Computed values

optB86b-vdW predicts that orthorhombic Pt₅Al₃ in Cmmm (remark: doubtful: it includes the strain energy of another functional's geometry) has an E_f of -0.90 eV/atom. Measurements on Pt5Al3 (Pbam) find a formation enthalpy of -704 kJ/mol, or -0.9121 eV/atom (quoted from the de Boer and Pretorius compilations).

optB86b-vdW predicts that tetragonal Y₂Si in I4/mcm (remark: doubtful: it includes the strain energy of another functional's geometry) has an E_f of -0.54 eV/atom.

BEEF-vdW gives tetragonal RbAlF₄ (rubidium tetrafluoroaluminate) in P4/mmm an E_f of -3.48 eV/atom.

r²SCAN+D3(BJ)-ATM gives tetragonal Zn₂SiO₄ (zinc orthosilicate) in I4̄2m (remark: doubtful: it includes the strain energy of another functional's geometry) an E_f of -2.24 eV/atom. Measurements on Zn2SiO4 (R-3) find a formation enthalpy of -1636.7 kJ/mol, or -2.4233 eV/atom (298 K).

LAK predicts that IrAg2In3 in P2/m (remark: doubtful: it includes the strain energy of another functional's geometry) has an E_f of 0.12 eV/atom.

LDA gives wurtzite gallium mononitride in P6₃mc an E_f of -0.72 eV/atom. In the lab, it shows a formation enthalpy of -160 kJ/mol, or -0.81 eV/atom (298 K, thermochemical tables).

HSE06 gives tetragonal TiCrN in P4/nmm an E_f of -0.87 eV/atom.

PET-MAD-S 1.6 (machine-learned potential) gives monoclinic VWGe₂Si₂ in C2/m an E_f of -0.14 eV/atom.

HSE06 predicts that monoclinic InGaAlSbP₄ in Pm has an E_f of -0.19 eV/atom.

PBEsol gives BaLuCuSe3 in Cmcm an E_f of -1.57 eV/atom.

r²SCAN+D3(BJ)-ATM+SOC gives tetragonal ordered Ga₀.₈Al₀.₂N in I4̄m2 an E_f of -0.88 eV/atom.

revTPSS gives rhombohedral CdHfN₂ in R3̄m an E_f of -0.81 eV/atom.